Simulation summary

[vdW-DF3-opt1] Sn2TaS3Se3 in P3m1: density of states within about 0.2 eV of the Fermi level = 0.281 states/eV per atom
[GGA-PBEsol] Ni5Ge in Cmme, FM spin arrangement: density of states within about 0.4 eV of the Fermi level = 1.383 states/eV per atom, spin polarisation near the Fermi level = -10.69 %, largest spin moment on one atom = 0.163 μB
[r²SCAN] YRh2B2C in I4/mmm, at 20 GPa: lattice constant a = 3.672 Å, lattice constant c = 10.07 Å, density = 8.032 g/cm³, mean distance to the nearest neighbour = 1.870 Å, shortest distance from Rh to its first shell of neighbours = 2.117 Å, longest distance from Rh to its first shell of neighbours = 2.117 Å
[RS-DDH] Ca5Bi2O2 in P4/mmm, +3.6% biaxial strain in the (001) plane: onset of strong absorption (10 per μm) = 2.034 eV, reflectance at 589 nm = 30.27 %, refractive index at 589 nm = 3.348, extinction coefficient at 589 nm = 0.550, refractive index at 193 nm = 1.238, extinction coefficient at 193 nm = 1.749
[GGA-PBEsol] ordered Mg0.2Hg0.8S in P3m1, ordered P3m1 structure with 10% unlike-atom pairs (remark: doubtful: two programs disagree under PBEsol): energy of formation = -0.4 eV per atom
[MACE-MPA-0 (machine-learned potential)] TaIr2Co in Amm2: energy of formation = -0.5 eV per atom
[HSE06+D3(BJ)] C2H5N7O4 in P2_1/c, at 1 gigapascals (remark: doubtful: the cell isn't fully relaxed): lowest optical phonon at the zone centre (negative if imaginary) = 44.94 cm⁻¹
[rev-vdW-DF2] Zr2Ti2CN3 in R-3m: density of states within about 0.2 eV of the Fermi level = 0.343 states/eV per atom
[BEEF-vdW] Al5AuMoNb in Pmm2: density of states within about 0.2 eV of the Fermi level = 0.357 states/eV per atom
[LDA] MoReNb4 in Cmmm, at 6 gigapascals: density of states within about 0.2 eV of the Fermi level = 0.558 states/eV per atom
[r2SCAN+D4] Al3S4 in C2/m: volume = 17 Å³ per atom
[B3PW91] CuHSe in Ama2: onset of strong absorption (10 per μm) = 3.089 eV, reflectance at 589 nm = 26.13 %, refractive index at 589 nm = 3.091, extinction coefficient at 589 nm = 0.040, refractive index at 193 nm = 2.295, extinction coefficient at 193 nm = 1.462
[SG4] zinc-blende InSb in F-43m, ε_biax = +1.6% in the (110) plane: energy relative to the unstrained cell = 4.248 meV/atom, mean in-plane stress, positive in tension = 1.249 GPa
[r²SCAN] GaScYLaC in Pmmm, ε_biax = +0.8% in the (001) plane: lattice constant a = 4.572 Å, lattice constant b = 5.043 Å, lattice constant c = 15.06 Å, density = 5.086 g/cm³, mean distance to the nearest neighbour = 2.589 Å, shortest distance from Sc to its first shell of neighbours = 2.286 Å
[WC] In6P3NSb2 in P3m1 (remark: doubtful: it includes the strain energy of another functional's geometry): energy of formation = 0.0 eV per atom
[r²SCAN] CrBiO3 in Pm-3m, on the lattice of TiBiO3: mean distance to the nearest neighbour = 2.132 Å, mean distance from the Cr site to its 6 nearest neighbours = 1.969 Å
[HSE06] Fe2CoNiGe8 in Immm, +1.6% biaxial strain in the (010) plane: net moment = 0.2 μB per atom
[r2SCAN+SOC] Al5Cu3NiRh in P4mm, ε_biax = -2% in the (100) plane: density of states within about 0.2 eV of the Fermi level = 0.265 states/eV per atom
[GFN1-xTB (tight binding)] In2Al3AsP4 in R3m: volume = 23 Å³ per atom
[GFN1-xTB (tight binding)] PtRh6 in C2/m: bulk modulus = 179 GPa
[MS-B86bl] GaFeMn2 in P4/mmm: theoretical band gap = 0.0 eV
[GGA-PBEsol] InGa6As5Bi2 in Imm2, biaxially strained by +2.25% in the (001) plane, cell otherwise fixed: density of states within about 0.4 eV of the Fermi level = 0.105 states/eV per atom, energy relative to the unstrained cell = 9.373 meV/atom, mean in-plane stress, positive in tension = 2.585 GPa
[PBEsol+DMFT] NiCo3Fe3 in Fmm2: largest lasting moment of a d shell in the paramagnet = 2.064 μB, largest instantaneous moment of a d shell = 2.482 μB
[PET-OMat-S (machine-learned potential)] LaSb in P4/mmm: energy of formation = -1.1 eV per atom [measured: LaSb (Fm-3m): formation enthalpy = -261.1 kJ/mol (300 K, direct-reaction isoperibol calorimetry)]
[PET-OMat-S (machine-learned potential)] MnCo2Al in Fm-3m: energy of formation = -0.4 eV per atom [measured: MnCo2Al (alloy, Pm-3m): formation enthalpy = -110.4 kJ/mol (298 K, high-temperature direct synthesis calorimetry)]
[HSE06] SnPbS2 in Amm2: theoretical smallest direct gap = 1.314 eV
[PET-OMat-S (machine-learned potential)] CoNi2Sn in P4/mmm: elastic constant C44 = 93.58 GPa, Poisson's ratio (Hill average) = 0.296, longitudinal speed of sound in a polycrystal = 5.219 km/s, transverse speed of sound in a polycrystal = 2.809 km/s, elastic Debye temperature = 398.3 K
[HSE06] PSeO in I4/mmm (remark: doubtful: it includes the strain energy of another functional's geometry): energy of formation = 0.0 eV per atom
[HSE06+D3] CO2 in R-3c: theoretical smallest direct gap = 8.463 eV, hole mass (harmonic mean over directions) = 4.889 m_e
[PET-MAD-S 1.6 (machine-learned potential)] InGa4N2As3 in R3m, +2.4% uniaxial strain along [11-20]: volume = 19 Å³ per atom
[r²SCAN] ScCuMg2S4 in I-42m: mean electron mass = 1.00 electron masses
[HSE06+D3(BJ)] ZrTiS6 in P-1: energy of formation = -1.4 eV per atom